Crystal  Symmetry  Case  Functional  Remark  Result  expt.
ZrSi7C8  P3m1  -  r²SCAN  -  volume 11.0 Å3/atom  -
8H-SiC  P63mc  +1.6% biaxial strain in the (10-10) plane, other dimensions held  PBEsol  -  electron effective mass 0.38 m_e  unstrained SiC (phase not stated): electron mass 0.6 m_e (mean value)
FeRuV2  #123  +1.6% biaxial strain in the (100) plane, other dimensions held  RPBE  -  DOS near E_F (about ±0.2 eV) 1.177 states/eV per atom; degree of spin polarisation around E_F 19.02 %; largest local spin magnetic moment μ_spin 2.012 Bohr magnetons; E_strain 9.702 meV per atom; ⟨σ_∥⟩ (tension positive) 6.562 GPa  -
Sn3Si  #187  -  LDA  doubtful: it includes the strain energy of another functional's geometry  formation energy from the elements 0.11 eV per atom  -
NbTaNa2O6  #148  -  PBEsol  -  volume 11.9 Å3/atom  -
Hf2LaNaO6  #123  -  HSE06  -  calculated energy gap 5.01 eV  -
Ti3C2Ge  #194  +1.5% biaxial strain in the (0001) plane  PBEsol  -  DOS near E_F (about ±0.4 eV) 0.309 states/eV per atom; E_strain 6.880 meV per atom; ⟨σ_∥⟩ (tension positive) 6.008 GPa  -
NbVCN  #156  -  PBEsol  -  DOS near E_F (about ±0.2 eV) 0.514 states/eV per atom; mean magnitude of the group velocity on the Fermi surface 3.555 10⁵ m/s  -
TaBiSn2O6  #25  -  rev-vdW-DF2  -  electron effective mass 0.60 m_e  -
Pt3Cd  Pm-3m  -  PBE  -  DOS near E_F (about ±0.2 eV) 1.024 states/eV per atom; isotropic shear modulus μ (Hill approximation) 53.08 GPa; VRH-averaged elastic modulus E 145.7 GPa; c11 234.7 GPa; c12 167.7 GPa; c44 72.23 GPa  -
TiSi2O6  #5  -  WC  doubtful  electron effective mass 5.12 m_e  -
Ti2Na2Sb2O  #139  +1.2% biaxial strain in the (110) plane  LDA  -  total magnetic moment per atom 0.00 μB per atom  -
Zn2CdSe3  #186  -  PET-OMat-S (machine-learned potential)  -  c44 19.24 GPa  -
InScLa2O6  #123  -  PBE  -  electron effective mass 1.13 m_e  -
Al3InP4  P-43m  -0.5% uniaxial strain along [001]  PBE+D3(BJ)  -  calculated smallest direct gap 1.695 eV  -
nitratine (NaNO3)  R-3c  +1.5% biaxial strain in the (0001) plane, other dimensions held  PBE  -  E_strain 0.787 meV per atom; ⟨σ_∥⟩ (tension positive) 1.033 GPa  -
Cr2Se3  #148  -  AM05  -  DOS near E_F (about ±0.2 eV) 0.168 states/eV per atom; largest local spin magnetic moment μ_spin 2.638 Bohr magnetons  ordered moment 2.6 μB (for Cr, 6.5 K, quoted from the magnetic structure study of Adachi et al.)
SnSi4C5  #160  -  PBE  -  a-axis lattice constant 3.194 Å; c-axis length 39.41 Å; theoretical density 4.165 g/cc; average nearest-neighbor distance 1.910 Å  -
AlBiO3  #99  at 2 GPa  LDA  -  calculated energy gap 1.85 eV  -
ZnCdMg2Te4  #8  -  PBE  -  electron effective mass 0.12 m_e  -
Zn3S2Se  #157  -  PBEsol  -  calculated smallest direct gap 1.735 eV  -
MoWS3Se  #8  +1.5% biaxial strain in the (100) plane  r2SCAN+rVV10  doubtful  electron effective mass 0.54 m_e  -
ZrGeTe4  #36  -  r2SCAN+D3(BJ)  -  a-axis lattice constant 4.006 Å; b lattice parameter 16.16 Å; c-axis length 11.06 Å; theoretical density 6.257 g/cc; average nearest-neighbor distance 2.732 Å; shortest Ge nearest-neighbour distance 2.682 Å  a = 3.979, b = 15.93, c = 10.996 Å (150 K, diffraction, on the paper's own axes)
Ir2RhTa  #123  -  r²SCAN  -  DOS near E_F (about ±0.2 eV) 0.351 states/eV per atom; mean magnitude of the group velocity on the Fermi surface 6.462 10⁵ m/s  -